DFT results

GFN1-xTB (tight binding) gives Co4GeSi3 in R3 a mean atomic volume of 11.6 A^3/atom.

PBEsol gives pyrite-type IrO₂ a mean atomic volume of 9.6 A^3/atom. Measurements on IrO2 (P42/mnm) find a volume of 10.68 Å³/atom (diffraction).

PBE gives NiFeBa₄O₈ in Pc (+1.5% biaxial strain in the (001) plane) a mean atomic volume of 17.3 A^3/atom.

PBEsol predicts that Ga₂InMn₉ in P6̄2m (+2% biaxial strain in the (0001) plane) (remark: doubtful) has a mean atomic volume of 12.1 A^3/atom.